DFT results

IrAl3 (P63/mmc), Zn substituting for Al (3-fold site), 16.7% Zn
functional: DFT-PBE
electronic density of states near the Fermi level (within about 0.4 eV): 0.168 states/eV per atom

wurtzite CdTe (P6$_3$mc), (11$\bar{2}$0) surface plane, 9.3 Å thick
functional: HSE06@PBE
theoretical bandgap energy: 2.21 eV
expt.: CdTe (P63mc): band gap = 1.47 eV (film, UV-Vis absorption)

pyrite-type Bi$_2$Pt (Pa$\bar{3}$)
functional: DFT-PBEsol
remark: doubtful
electronic density of states near the Fermi level (within about 0.4 eV): 0.354 states/eV per atom

Hf$_3$Sn$_3$S$_6$Te$_5$Se (P31m)
functional: DFT-PBE
remark: doubtful: it includes the strain energy of another functional's geometry
ΔH$_{mix}$ relative to SnHfS$_2$Se$_2$ (P3m1) and SnHfS$_2$Te$_2$ (P3m1): 4.970 meV atom⁻¹

Y2Sc2InN5 (R-3m)
functional: rSCAN
theoretical widest gap in the density of states around E$_F$: 0.955 eV
theoretical gap between the highest occupied and lowest unoccupied levels: 0.955 eV

Al$_2$InAs$_3$ (P3m1), (11$\bar{2}$0) surface plane, 6.2 Å thick
functional: DFT (r2SCAN)
surface energy per unit area: 0.76 J/m^2

FeCo (P-6m2), (11-20) surface, 4.8 Å film
functional: SevenNet-l3i5 (machine-learned potential)
surface energy per unit area: 3.30 J/m^2

AlInGa2O6 (R3)
functional: GW (G0W0@PBE)
theoretical bandgap energy: 4.01 eV